Relaxed structures from a DFT study of Co on Ti's site in TiO2 (P42/mnm)

They can include metastable forms and reference structures, such as a clean host or a free molecule. Learned potentials proposed many of the starting structures, and made any amorphous part.

A periodic cell (CoO52Ti25, charge -1), relaxed in r2SCAN with forces of up to 0.13 eV/Å left:
78
Lattice="9.1927 0 -2.9531 0 4.5963 -8.8593 4.5963 9.1927 0" pbc="T T T"
O 8.3 5.49 -10.364
Ti 11.534 11.52 -10.357
Ti 6.933 6.858 -10.347
O 10.097 8.3 -10.341
O 8.301 10.101 -10.34
O 10.096 12.894 -10.336
Co 0.001 4.596 -8.858
Ti 4.602 4.593 -8.855
Ti 9.198 4.59 -8.934
O 1.364 5.962 -8.858
O 6.004 5.989 -8.861
O 10.586 5.992 -8.856
O 3.18 7.771 -8.859
O 7.803 7.793 -8.863
Ti 9.198 9.218 -8.869
O 5.997 10.578 -8.861
O 10.6 10.602 -8.862
O 7.797 12.383 -8.859
O 12.4 12.394 -8.855
Ti 4.598 9.17 -8.849
O 0.895 3.698 -7.413
O 5.5 3.697 -7.38
O 3.698 5.491 -7.381
O 8.296 5.497 -7.391
Ti 2.263 6.86 -7.4
Ti 6.912 6.892 -7.391
O 5.493 8.285 -7.381
O 10.099 8.297 -7.384
O 3.698 10.086 -7.379
O 8.295 10.092 -7.384
O 12.886 10.088 -7.374
Ti 6.86 11.512 -7.384
Ti 11.502 11.472 -7.385
O 3.194 3.198 -5.911
O 7.805 3.195 -5.905
Ti 4.609 4.594 -5.897
Ti 9.205 4.612 -5.933
O 5.999 5.995 -5.905
O 10.599 6.004 -5.902
O 3.194 7.785 -5.91
O 7.794 7.794 -5.907
Ti 4.581 9.179 -5.877
Ti 9.191 9.197 -5.914
O 5.987 10.593 -5.906
O 10.6 10.591 -5.901
Ti 2.293 2.312 -4.431
Ti 6.936 2.276 -4.426
O 0.905 3.702 -4.439
O 5.498 3.696 -4.427
O 10.095 3.704 -4.431
O 3.694 5.492 -4.428
O 8.3 5.504 -4.431
Ti 2.304 6.894 -4.429
Ti 6.883 6.901 -4.423
Ti 11.527 6.921 -4.414
O 5.497 8.292 -4.42
O 10.095 8.298 -4.43
O 8.292 10.094 -4.432
O 12.898 10.09 -4.399
O 1.392 1.396 -2.957
O 5.996 1.405 -2.952
O 7.797 3.211 -2.951
Ti 9.196 4.613 -2.961
O 10.614 6.019 -2.952
O 3.208 7.798 -2.957
O 7.789 7.8 -2.95
O 12.428 7.826 -2.953
Ti 9.19 9.193 -2.955
O 3.191 3.187 -2.949
Ti 4.599 4.57 -2.941
O 5.99 5.995 -2.948
Ti 4.606 9.192 -2.872
O 3.697 0.895 -1.475
Ti 2.262 2.272 -1.458
O 5.491 3.689 -1.471
O 3.697 5.489 -1.471
Ti 6.864 6.918 -1.465
O 5.493 8.297 -1.447

A periodic cell (CoO52Ti25, charge -1, atomic moments summing to 2 μB), relaxed in r2SCAN with forces of up to 0.17 eV/Å left:
78
Lattice="9.1927 0 -2.9531 0 4.5963 -8.8593 4.5963 9.1927 0" pbc="T T T"
O 8.301 5.489 -10.366
Ti 11.518 11.504 -10.357
Ti 6.918 6.871 -10.349
O 10.094 8.297 -10.335
O 8.29 10.092 -10.335
O 10.089 12.887 -10.336
Co 0.002 4.596 -8.859
Ti 4.604 4.592 -8.855
Ti 9.195 4.591 -8.93
O 1.434 6.027 -8.858
O 6.004 5.988 -8.864
O 10.591 5.992 -8.858
O 3.208 7.804 -8.859
O 7.802 7.785 -8.864
Ti 9.202 9.213 -8.867
O 5.999 10.59 -8.857
O 7.799 12.387 -8.857
O 12.394 12.392 -8.858
Ti 4.601 9.174 -8.844
O 10.588 10.589 -8.847
O 0.892 3.7 -7.415
O 5.501 3.697 -7.379
O 3.706 5.499 -7.382
O 8.291 5.492 -7.394
Ti 2.278 6.879 -7.397
Ti 6.912 6.895 -7.391
O 5.502 8.292 -7.378
O 10.092 8.291 -7.381
O 3.699 10.089 -7.375
O 8.289 10.089 -7.381
O 12.893 10.094 -7.371
Ti 6.875 11.502 -7.378
Ti 11.502 11.474 -7.385
O 3.195 3.206 -5.91
O 7.804 3.189 -5.903
Ti 4.607 4.599 -5.9
Ti 9.205 4.61 -5.938
O 5.997 5.998 -5.904
O 10.589 5.991 -5.916
O 3.204 7.797 -5.896
O 7.796 7.79 -5.907
Ti 4.584 9.181 -5.873
Ti 9.192 9.19 -5.91
O 5.988 10.599 -5.908
O 10.599 10.584 -5.902
Ti 2.295 2.312 -4.43
Ti 6.921 2.286 -4.432
O 0.9 3.696 -4.441
O 5.505 3.699 -4.431
O 10.094 3.7 -4.436
O 3.701 5.498 -4.43
O 8.292 5.496 -4.433
Ti 2.304 6.894 -4.429
Ti 6.882 6.896 -4.423
Ti 11.515 6.905 -4.417
O 5.502 8.297 -4.417
O 10.087 8.289 -4.43
O 8.291 10.092 -4.432
O 12.902 10.088 -4.397
O 1.399 1.398 -2.954
O 5.994 1.401 -2.954
O 3.204 3.2 -2.964
O 7.794 3.199 -2.954
Ti 9.193 4.61 -2.966
O 10.586 5.986 -2.953
O 3.202 7.798 -2.954
O 12.358 7.761 -2.954
Ti 9.187 9.194 -2.955
Ti 4.594 4.574 -2.944
O 5.991 6.003 -2.947
O 7.789 7.801 -2.947
Ti 4.605 9.193 -2.878
O 3.704 0.902 -1.476
Ti 2.276 2.286 -1.456
O 5.502 3.697 -1.476
O 3.7 5.491 -1.477
Ti 6.878 6.908 -1.464
O 5.492 8.299 -1.445

A periodic cell (CoO52Ti25, charge -1, atomic moments summing to 3.9 μB), relaxed in r2SCAN:
78
Lattice="9.1927 0 -2.9531 0 4.5963 -8.8593 4.5963 9.1927 0" pbc="T T T"
O 8.273 5.524 -10.284
Ti 6.927 6.867 -10.343
O 10.094 8.287 -10.338
O 8.306 10.089 -10.342
Ti 11.521 11.506 -10.343
O 10.102 12.896 -10.333
Co 0.002 4.596 -8.859
Ti 4.602 4.601 -8.854
Ti 9.195 4.59 -8.908
O 1.373 5.969 -8.857
O 5.984 6.002 -8.85
O 10.59 5.991 -8.852
O 3.19 7.783 -8.859
O 7.791 7.808 -8.852
Ti 4.598 9.17 -8.85
Ti 9.191 9.213 -8.868
O 5.997 10.586 -8.858
O 10.594 10.597 -8.868
O 7.799 12.386 -8.861
O 12.395 12.396 -8.854
O 5.495 3.699 -7.386
O 3.688 5.49 -7.382
O 8.296 5.503 -7.373
Ti 2.278 6.879 -7.387
Ti 6.909 6.897 -7.39
O 5.493 8.292 -7.382
O 10.099 8.292 -7.384
O 3.7 10.099 -7.383
O 8.304 10.089 -7.38
O 12.886 10.095 -7.393
Ti 6.871 11.509 -7.387
Ti 11.493 11.48 -7.378
O 0.929 3.672 -7.335
O 3.211 3.191 -5.899
O 7.79 3.209 -5.915
Ti 4.607 4.596 -5.895
Ti 9.197 4.602 -5.93
O 5.995 5.994 -5.907
O 10.596 5.999 -5.899
O 3.197 7.79 -5.913
O 7.798 7.795 -5.904
Ti 4.594 9.188 -5.881
Ti 9.191 9.191 -5.917
O 6.003 10.58 -5.896
O 10.582 10.598 -5.912
O 12.865 10.116 -4.477
Ti 2.303 2.307 -4.435
Ti 6.924 2.278 -4.425
O 0.907 3.694 -4.419
O 5.489 3.7 -4.431
O 10.093 3.69 -4.428
O 3.694 5.497 -4.428
O 8.3 5.497 -4.429
Ti 2.303 6.894 -4.43
Ti 6.885 6.893 -4.424
Ti 11.515 6.906 -4.426
O 5.497 8.286 -4.438
O 10.105 8.299 -4.43
O 8.298 10.09 -4.425
O 1.398 1.393 -2.957
O 5.994 1.402 -2.951
O 7.796 3.202 -2.954
Ti 9.195 4.614 -2.961
O 6.002 5.98 -2.959
O 10.603 6.006 -2.953
O 3.203 7.798 -2.959
O 7.809 7.787 -2.961
O 12.42 7.82 -2.954
Ti 9.19 9.186 -2.956
O 3.199 3.192 -2.944
Ti 4.605 4.574 -2.942
Ti 4.603 9.195 -2.901
O 3.69 0.892 -1.479
Ti 2.273 2.283 -1.47
O 5.486 3.7 -1.469
O 3.699 5.502 -1.473
Ti 6.868 6.915 -1.468
O 5.521 8.264 -1.527

A periodic cell (CoO52Ti25, charge +1, atomic moments summing to 1.8 μB), relaxed in r2SCAN with forces of up to 0.13 eV/Å left:
78
Lattice="9.1927 0 -2.9531 0 4.5963 -8.8593 4.5963 9.1927 0" pbc="T T T"
O 8.332 5.463 -10.423
Ti 6.897 6.898 -10.349
O 10.102 8.307 -10.336
O 8.296 10.106 -10.334
Ti 11.51 11.518 -10.334
O 10.088 12.886 -10.34
Co 0.002 4.598 -8.858
Ti 4.602 4.597 -8.858
O 1.352 5.947 -8.859
O 6.031 5.97 -8.873
O 10.579 5.985 -8.865
O 3.172 7.76 -8.862
O 7.819 7.776 -8.873
Ti 4.576 9.181 -8.865
Ti 9.203 9.207 -8.856
O 5.982 10.581 -8.86
O 10.608 10.602 -8.86
O 7.792 12.394 -8.858
O 12.408 12.403 -8.863
Ti 9.191 4.588 -8.836
O 0.867 3.729 -7.465
O 5.502 3.685 -7.373
O 3.712 5.498 -7.385
O 8.3 5.495 -7.385
Ti 2.28 6.871 -7.387
Ti 6.9 6.903 -7.389
O 5.495 8.28 -7.389
O 10.099 8.297 -7.384
O 3.692 10.076 -7.386
O 8.294 10.098 -7.385
O 12.892 10.087 -7.376
Ti 6.884 11.491 -7.402
Ti 11.485 11.482 -7.366
O 3.171 3.214 -5.924
O 7.822 3.18 -5.891
Ti 4.609 4.609 -5.905
Ti 9.203 4.606 -5.888
O 5.999 5.994 -5.904
O 10.6 6.01 -5.898
O 3.193 7.78 -5.913
O 7.794 7.795 -5.907
Ti 4.585 9.186 -5.921
Ti 9.19 9.178 -5.907
O 5.97 10.61 -5.92
O 10.622 10.575 -5.888
Ti 2.313 2.302 -4.449
Ti 6.911 2.297 -4.41
O 0.901 3.702 -4.435
O 5.498 3.691 -4.427
O 10.101 3.713 -4.425
O 3.693 5.491 -4.427
O 8.298 5.509 -4.421
Ti 2.303 6.893 -4.429
Ti 6.895 6.887 -4.426
Ti 11.514 6.914 -4.425
O 5.494 8.294 -4.427
O 10.081 8.291 -4.427
O 8.29 10.104 -4.438
O 8.33 0.868 -4.346
O 6 1.395 -2.954
O 3.185 3.186 -2.951
O 7.811 3.207 -2.952
Ti 4.592 4.583 -2.954
O 12.441 7.841 -2.952
Ti 4.61 9.193 -2.971
Ti 9.189 9.189 -2.951
O 1.385 1.385 -2.949
Ti 9.22 4.602 -2.946
O 5.974 6.013 -2.939
O 10.621 6.029 -2.949
O 3.214 7.804 -2.948
O 7.762 7.819 -2.939
O 3.704 0.902 -1.471
Ti 2.286 2.272 -1.481
O 5.496 3.683 -1.477
O 3.691 5.482 -1.475
Ti 6.897 6.884 -1.464
O 5.461 8.327 -1.389

A periodic cell (CoO52Ti25, charge +1, atomic moments summing to 3.8 μB), relaxed in r2SCAN with forces of up to 0.15 eV/Å left:
78
Lattice="9.1927 0 -2.9531 0 4.5963 -8.8593 4.5963 9.1927 0" pbc="T T T"
O 8.336 5.457 -10.462
Ti 6.855 6.941 -10.351
Ti 11.495 11.506 -10.353
O 10.104 8.301 -10.333
O 8.289 10.086 -10.329
O 10.079 12.877 -10.338
Co 0.001 4.596 -8.858
Ti 4.608 4.586 -8.864
O 1.447 6.041 -8.86
O 6.029 5.974 -8.88
O 10.587 5.983 -8.878
O 3.217 7.809 -8.861
O 7.818 7.764 -8.878
Ti 4.571 9.198 -8.852
Ti 9.236 9.187 -8.856
O 5.99 10.594 -8.858
O 7.799 12.395 -8.857
O 12.403 12.396 -8.878
Ti 9.19 4.587 -8.835
O 10.597 10.583 -8.835
O 5.463 12.922 -7.5
O 5.508 3.691 -7.375
O 3.722 5.506 -7.386
O 8.293 5.484 -7.404
Ti 2.301 6.879 -7.402
Ti 6.902 6.904 -7.396
O 5.506 8.293 -7.383
O 10.093 8.286 -7.377
O 3.694 10.08 -7.372
O 8.294 10.085 -7.383
O 12.903 10.093 -7.36
Ti 6.924 11.447 -7.392
Ti 11.489 11.479 -7.371
O 3.172 3.218 -5.924
O 7.815 3.172 -5.887
Ti 4.606 4.617 -5.921
Ti 9.206 4.614 -5.893
O 5.999 6 -5.904
O 10.587 5.991 -5.923
O 3.206 7.798 -5.888
O 7.794 7.788 -5.908
Ti 4.586 9.175 -5.918
Ti 9.19 9.17 -5.89
O 5.978 10.617 -5.924
O 10.622 10.57 -5.888
O 0.891 3.695 -4.451
Ti 2.308 2.308 -4.441
Ti 6.869 2.341 -4.419
O 5.499 3.703 -4.429
O 10.099 3.708 -4.44
O 3.7 5.503 -4.435
O 8.287 5.496 -4.429
Ti 2.302 6.894 -4.429
Ti 6.892 6.884 -4.417
Ti 11.493 6.907 -4.411
O 5.5 8.304 -4.408
O 10.071 8.282 -4.426
O 8.286 10.098 -4.437
O 8.33 0.866 -4.312
O 5.994 1.393 -2.954
O 3.196 3.206 -2.976
O 7.803 3.195 -2.954
Ti 4.557 4.602 -2.955
Ti 9.223 4.589 -2.959
O 10.577 5.98 -2.95
O 12.345 7.747 -2.952
Ti 4.608 9.198 -2.975
O 1.39 1.392 -2.933
O 5.975 6.024 -2.934
O 3.207 7.805 -2.934
O 7.764 7.815 -2.932
Ti 9.185 9.201 -2.947
O 3.714 0.912 -1.474
Ti 2.299 2.283 -1.459
O 5.504 3.703 -1.483
O 3.69 5.488 -1.479
Ti 6.938 6.846 -1.461
O 5.456 8.331 -1.351

A periodic cell (CoO52Ti25, charge -3, atomic moments summing to 2 μB), relaxed in r2SCAN with forces of up to 0.11 eV/Å left:
78
Lattice="9.1927 0 -2.9531 0 4.5963 -8.8593 4.5963 9.1927 0" pbc="T T T"
Ti 11.53 11.504 -10.371
O 8.239 5.547 -10.269
Ti 6.929 6.857 -10.349
O 10.093 8.286 -10.334
O 8.307 10.083 -10.344
O 10.099 12.898 -10.33
Ti 9.198 4.587 -8.986
Co 0.002 4.596 -8.859
Ti 4.608 4.598 -8.854
O 1.422 6.02 -8.859
O 10.591 5.992 -8.853
O 3.209 7.807 -8.855
Ti 9.197 9.214 -8.878
O 6.01 10.579 -8.855
O 10.584 10.591 -8.854
O 7.811 12.377 -8.856
O 12.393 12.394 -8.862
O 5.966 6.012 -8.842
O 7.78 7.819 -8.845
Ti 4.614 9.168 -8.835
O 5.497 3.705 -7.388
O 3.691 5.486 -7.377
O 8.29 5.505 -7.384
Ti 2.266 6.866 -7.41
Ti 6.927 6.886 -7.389
O 5.495 8.295 -7.374
O 10.1 8.287 -7.381
O 3.704 10.094 -7.373
O 8.302 10.08 -7.378
O 12.886 10.101 -7.384
Ti 6.866 11.507 -7.376
Ti 11.511 11.475 -7.392
O 0.958 3.643 -7.322
Ti 9.208 4.616 -5.96
O 3.226 3.183 -5.885
O 7.782 3.221 -5.929
Ti 4.601 4.585 -5.892
O 5.996 5.996 -5.906
O 10.589 5.991 -5.917
O 3.205 7.798 -5.895
O 7.798 7.792 -5.906
Ti 4.585 9.174 -5.852
Ti 9.195 9.204 -5.92
O 6.012 10.568 -5.883
O 10.568 10.606 -5.926
O 12.836 10.145 -4.49
Ti 2.284 2.314 -4.42
Ti 6.929 2.281 -4.436
O 0.908 3.688 -4.428
O 5.491 3.709 -4.434
O 10.09 3.694 -4.439
O 3.694 5.501 -4.43
O 8.299 5.493 -4.438
Ti 2.302 6.894 -4.429
Ti 6.867 6.903 -4.424
Ti 11.528 6.922 -4.401
O 5.504 8.283 -4.427
O 10.103 8.302 -4.435
O 8.296 10.083 -4.424
O 5.982 1.411 -2.955
O 3.21 3.198 -2.957
O 7.784 3.209 -2.956
Ti 9.179 4.618 -2.977
O 6.014 5.969 -2.966
O 10.584 5.981 -2.956
O 3.202 7.797 -2.959
O 7.827 7.776 -2.969
O 12.371 7.768 -2.953
Ti 9.184 9.19 -2.957
O 1.401 1.395 -2.95
Ti 4.597 4.574 -2.932
Ti 4.598 9.199 -2.825
O 3.694 0.89 -1.481
O 5.486 3.705 -1.467
O 3.701 5.502 -1.478
Ti 6.865 6.928 -1.462
O 5.554 8.24 -1.542
Ti 2.264 2.285 -1.441

A periodic cell (CoO52Ti25, charge -2, atomic moments summing to 1 μB), relaxed in r2SCAN with forces of up to 0.12 eV/Å left:
78
Lattice="9.1927 0 -2.9531 0 4.5963 -8.8593 4.5963 9.1927 0" pbc="T T T"
Ti 11.532 11.509 -10.373
O 8.286 5.497 -10.35
Ti 6.937 6.851 -10.349
O 10.089 8.293 -10.335
O 8.29 10.088 -10.337
O 10.09 12.887 -10.335
Ti 9.201 4.587 -8.964
Ti 4.603 4.586 -8.854
O 1.426 6.02 -8.856
O 5.993 5.99 -8.857
O 10.589 5.989 -8.854
O 3.207 7.803 -8.856
O 7.794 7.789 -8.858
Ti 9.203 9.219 -8.872
O 5.998 10.583 -8.857
O 7.802 12.383 -8.856
O 12.392 12.39 -8.858
Co 4.596 13.786 -8.858
Ti 4.605 9.164 -8.837
O 10.583 10.586 -8.847
O 5.499 3.697 -7.38
O 3.701 5.492 -7.379
O 8.286 5.492 -7.39
Ti 2.265 6.864 -7.409
Ti 6.917 6.886 -7.391
O 5.5 8.289 -7.374
O 10.092 8.288 -7.381
O 3.7 10.088 -7.372
O 8.287 10.084 -7.38
O 12.887 10.094 -7.374
Ti 6.859 11.506 -7.375
Ti 11.506 11.466 -7.395
O 5.501 12.875 -7.398
O 3.2 3.195 -5.903
O 7.796 3.193 -5.911
Ti 4.605 4.589 -5.894
Ti 9.206 4.615 -5.949
O 5.992 5.994 -5.903
O 10.586 5.987 -5.917
O 3.203 7.795 -5.891
O 7.795 7.789 -5.906
Ti 4.575 9.172 -5.86
Ti 9.192 9.192 -5.915
O 5.993 10.59 -5.901
O 10.589 10.587 -5.908
Ti 2.287 2.31 -4.418
Ti 6.936 2.274 -4.435
O 0.9 3.691 -4.439
O 5.502 3.698 -4.43
O 10.089 3.695 -4.437
O 3.697 5.495 -4.429
O 8.289 5.493 -4.436
Ti 2.303 6.889 -4.428
Ti 6.874 6.9 -4.424
Ti 11.524 6.911 -4.405
O 5.503 8.29 -4.418
O 10.088 8.29 -4.432
O 8.29 10.088 -4.431
O 12.885 10.098 -4.413
O 1.396 1.394 -2.955
O 5.987 1.399 -2.954
O 3.205 3.197 -2.964
O 7.79 3.198 -2.953
Ti 9.191 4.616 -2.973
O 5.995 5.993 -2.952
O 10.581 5.979 -2.954
O 3.2 7.794 -2.956
O 7.796 7.792 -2.953
O 12.363 7.762 -2.955
Ti 9.187 9.194 -2.955
Ti 4.594 4.563 -2.935
Ti 4.603 9.19 -2.84
O 3.7 0.897 -1.476
O 5.497 3.694 -1.472
O 3.7 5.49 -1.476
Ti 6.864 6.919 -1.463
O 5.505 8.283 -1.46
Ti 2.261 2.277 -1.441

A periodic cell (CoO52Ti25, charge -2, atomic moments summing to 3 μB), relaxed in r2SCAN with forces of up to 0.14 eV/Å left:
78
Lattice="9.1927 0 -2.9531 0 4.5963 -8.8593 4.5963 9.1927 0" pbc="T T T"
Ti 11.522 11.503 -10.362
O 8.255 5.534 -10.254
Ti 6.931 6.858 -10.338
O 10.091 8.286 -10.334
O 8.302 10.083 -10.343
O 10.095 12.896 -10.329
Co 0.002 4.596 -8.859
Ti 4.6 4.599 -8.853
Ti 9.195 4.589 -8.935
O 1.426 6.016 -8.859
O 10.593 5.995 -8.854
O 3.207 7.804 -8.857
Ti 9.195 9.215 -8.871
O 6.003 10.592 -8.858
O 10.582 10.593 -8.858
O 7.796 12.384 -8.859
O 12.39 12.395 -8.86
O 5.971 6.01 -8.843
O 7.782 7.815 -8.845
Ti 4.606 9.173 -8.84
O 5.494 3.704 -7.387
O 3.69 5.49 -7.376
O 8.29 5.505 -7.374
Ti 2.273 6.877 -7.399
Ti 6.914 6.893 -7.388
O 5.496 8.297 -7.378
O 10.098 8.289 -7.382
O 3.702 10.099 -7.376
O 8.298 10.084 -7.38
O 12.884 10.1 -7.393
Ti 6.864 11.512 -7.373
Ti 11.498 11.477 -7.391
O 0.942 3.655 -7.301
O 3.223 3.182 -5.889
O 7.78 3.217 -5.925
Ti 4.604 4.591 -5.892
Ti 9.202 4.609 -5.947
O 5.995 5.994 -5.905
O 10.591 5.993 -5.911
O 3.202 7.795 -5.901
O 7.798 7.794 -5.906
Ti 4.589 9.182 -5.864
Ti 9.193 9.197 -5.919
O 6.013 10.571 -5.886
O 10.571 10.607 -5.923
O 12.852 10.133 -4.511
Ti 2.297 2.31 -4.422
Ti 6.931 2.275 -4.438
O 0.909 3.689 -4.419
O 5.495 3.704 -4.431
O 10.091 3.69 -4.435
O 3.695 5.499 -4.429
O 8.297 5.491 -4.433
Ti 2.303 6.893 -4.429
Ti 6.88 6.897 -4.425
Ti 11.52 6.908 -4.414
O 5.503 8.284 -4.437
O 10.103 8.299 -4.436
O 8.299 10.085 -4.424
O 1.403 1.394 -2.952
O 5.997 1.404 -2.952
O 3.211 3.196 -2.953
O 7.79 3.196 -2.954
Ti 9.187 4.612 -2.971
O 6.012 5.973 -2.966
O 10.586 5.985 -2.955
O 3.201 7.794 -2.958
O 7.823 7.778 -2.969
O 12.367 7.772 -2.953
Ti 9.192 9.188 -2.958
Ti 4.601 4.573 -2.939
Ti 4.602 9.196 -2.874
O 5.539 8.253 -1.557
O 3.698 0.893 -1.483
Ti 2.271 2.287 -1.452
O 5.491 3.706 -1.468
O 3.703 5.503 -1.478
Ti 6.864 6.925 -1.474

A periodic cell (CoO52Ti25, atomic moments summing to 1 μB), relaxed in r2SCAN:
78
Lattice="9.1927 0 -2.9531 0 4.5963 -8.8593 4.5963 9.1927 0" pbc="T T T"
O 8.314 5.478 -10.39
Ti 6.919 6.872 -10.349
O 10.098 8.298 -10.342
O 8.302 10.103 -10.339
Ti 11.522 11.514 -10.333
O 10.099 12.893 -10.339
Co 0.002 4.596 -8.859
Ti 4.605 4.595 -8.855
Ti 9.195 4.588 -8.903
O 1.333 5.929 -8.859
O 6.015 5.982 -8.866
O 10.582 5.988 -8.853
O 3.166 7.754 -8.86
O 7.81 7.785 -8.867
Ti 4.59 9.166 -8.851
Ti 9.197 9.211 -8.867
O 5.989 10.578 -8.861
O 10.605 10.603 -8.864
O 7.795 12.388 -8.861
O 12.404 12.398 -8.849
O 0.881 3.71 -7.436
O 5.498 3.692 -7.378
O 3.695 5.491 -7.385
O 8.298 5.496 -7.39
Ti 2.271 6.868 -7.381
Ti 6.909 6.896 -7.389
O 5.49 8.282 -7.383
O 10.099 8.298 -7.385
O 3.696 10.088 -7.385
O 8.295 10.096 -7.386
O 12.888 10.087 -7.375
Ti 6.873 11.5 -7.395
Ti 11.496 11.476 -7.371
O 3.185 3.204 -5.917
O 7.814 3.188 -5.897
Ti 4.609 4.598 -5.899
Ti 9.2 4.608 -5.924
O 5.998 5.993 -5.905
O 10.601 6.006 -5.895
O 3.192 7.783 -5.916
O 7.795 7.796 -5.907
Ti 4.587 9.184 -5.886
Ti 9.19 9.191 -5.912
O 5.979 10.602 -5.914
O 10.607 10.585 -5.895
O 8.315 0.886 -4.375
Ti 2.301 2.309 -4.444
Ti 6.923 2.287 -4.417
O 0.904 3.703 -4.437
O 5.498 3.692 -4.426
O 10.097 3.701 -4.426
O 3.694 5.491 -4.427
O 8.303 5.507 -4.428
Ti 2.304 6.894 -4.43
Ti 6.886 6.896 -4.425
Ti 11.52 6.914 -4.433
O 5.495 8.294 -4.422
O 10.097 8.298 -4.427
O 8.294 10.098 -4.433
O 1.388 1.391 -2.963
O 5.998 1.401 -2.951
O 7.805 3.211 -2.951
Ti 9.204 4.617 -2.961
O 10.627 6.035 -2.951
O 3.211 7.802 -2.96
O 12.46 7.86 -2.951
Ti 9.187 9.19 -2.954
O 3.187 3.186 -2.947
Ti 4.6 4.577 -2.942
O 5.983 6.004 -2.945
O 7.778 7.807 -2.945
Ti 4.607 9.195 -2.903
O 3.693 0.896 -1.473
Ti 2.273 2.277 -1.483
O 5.491 3.685 -1.473
O 3.696 5.491 -1.469
Ti 6.877 6.905 -1.462
O 5.479 8.31 -1.422

A periodic cell (CoO52Ti25, atomic moments summing to 2.9 μB), relaxed in r2SCAN with forces of up to 0.14 eV/Å left:
78
Lattice="9.1927 0 -2.9531 0 4.5963 -8.8593 4.5963 9.1927 0" pbc="T T T"
O 8.322 5.469 -10.409
Ti 6.898 6.892 -10.352
Ti 11.51 11.506 -10.357
O 10.098 8.301 -10.333
O 8.287 10.095 -10.331
O 10.084 12.883 -10.338
Co 0.002 4.596 -8.859
Ti 4.606 4.594 -8.859
Ti 9.192 4.59 -8.881
O 1.427 6.019 -8.857
O 6.02 5.977 -8.871
O 10.589 5.986 -8.865
O 3.209 7.802 -8.86
O 7.812 7.775 -8.871
Ti 4.59 9.183 -8.852
Ti 9.21 9.205 -8.862
O 5.991 10.591 -8.857
O 7.801 12.393 -8.855
O 12.4 12.394 -8.867
O 10.594 10.589 -8.846
O 5.47 12.914 -7.455
O 5.504 3.691 -7.374
O 3.715 5.503 -7.383
O 8.293 5.489 -7.392
Ti 2.285 6.881 -7.398
Ti 6.907 6.901 -7.391
O 5.504 8.29 -7.384
O 10.092 8.29 -7.382
O 3.697 10.084 -7.38
O 8.289 10.091 -7.381
O 12.898 10.093 -7.371
Ti 6.893 11.486 -7.388
Ti 11.494 11.48 -7.38
O 3.181 3.215 -5.916
O 7.815 3.179 -5.895
Ti 4.606 4.609 -5.905
Ti 9.204 4.609 -5.914
O 5.997 5.998 -5.904
O 10.59 5.993 -5.914
O 3.204 7.796 -5.897
O 7.796 7.79 -5.907
Ti 4.586 9.183 -5.896
Ti 9.192 9.179 -5.906
O 5.978 10.61 -5.916
O 10.612 10.574 -5.896
O 8.323 0.875 -4.357
Ti 2.303 2.307 -4.434
Ti 6.902 2.301 -4.424
O 0.896 3.697 -4.44
O 5.504 3.697 -4.43
O 10.096 3.705 -4.432
O 3.7 5.499 -4.429
O 8.289 5.499 -4.427
Ti 2.303 6.893 -4.43
Ti 6.887 6.89 -4.423
Ti 11.508 6.904 -4.415
O 5.5 8.3 -4.419
O 10.078 8.286 -4.428
O 8.288 10.098 -4.437
O 5.992 1.395 -2.957
O 3.199 3.199 -2.965
O 7.802 3.198 -2.955
Ti 9.204 4.601 -2.959
O 10.584 5.987 -2.952
O 12.366 7.77 -2.955
Ti 9.186 9.193 -2.952
O 1.393 1.395 -2.945
Ti 4.587 4.582 -2.947
O 5.981 6.014 -2.941
O 3.205 7.802 -2.947
O 7.773 7.812 -2.94
Ti 4.607 9.195 -2.927
O 3.708 0.906 -1.473
Ti 2.284 2.284 -1.458
O 5.506 3.694 -1.481
O 3.695 5.489 -1.479
Ti 6.897 6.889 -1.46
O 5.471 8.319 -1.402
